Formula & Symmetry & System & Functional & Remark & Result & experiment \\
\hline
GeLaPt2Si (100) surface & P4/nmm, #129 & film 8.7 angstroms in thickness & GGA-PBE & - & surface energy 1.09 J/m2 & - \\
GaN3Sc2 (001) surface & I4/mmm, #139 & film 6.6 angstroms in thickness & GGA-PBEsol & - & computed smallest direct gap 0.887 eV & - \\
pyrite FeS2 & Pa-3, #205 & P at the S position (P_S), x_P = 12.5% & HSE & - & computed widest gap near the Fermi level 0.484 eV; computed gap between filled and empty levels 0.000 eV; net spin moment of the cell 1 μB; largest spin moment on one atom 0.387 μB & - \\
ZrPtS2Se2 & - & Cl substituting for Se (next to 1 Pt and 2 Zr) in a sheet, 25% Cl & SCAN & doubtful & work function 6.02 eV & - \\
Ga3Te2Se & Cm & - & PBE+D3(BJ) & - & computed smallest direct gap 0.684 eV & Ga3Te2Se (alloy, C2/m): band gap 1.78 eV (nanostructure, room-temperature photoluminescence) \\
TiSiC2 & P3m1 & In substituting for Si (site 2 of 3), 1 in 9 & LAK & doubtful: the moment doesn't fit the electron count, so bands are partly filled on this k-mesh & net spin moment of the cell 0.746 μB; largest spin moment on one atom 0.115 μB & - \\
SZr & - & (110) surface slab, ~8 Å thick, outermost S replaced by P & GGA-PBE & - & mean distance to the nearest neighbour 2.509 Å; height between the outermost atoms 5.598 Å; distance from a replaced site to the nearest atom of the rest of the film 2.582 Å & - \\
B2FeTi (100) surface & Pmn2_1, #31 & film 4.5 angstroms in thickness & r²SCAN & not the ground state; doubtful: it includes the strain energy of another functional's geometry & surface energy 3.23 J/m2 & - \\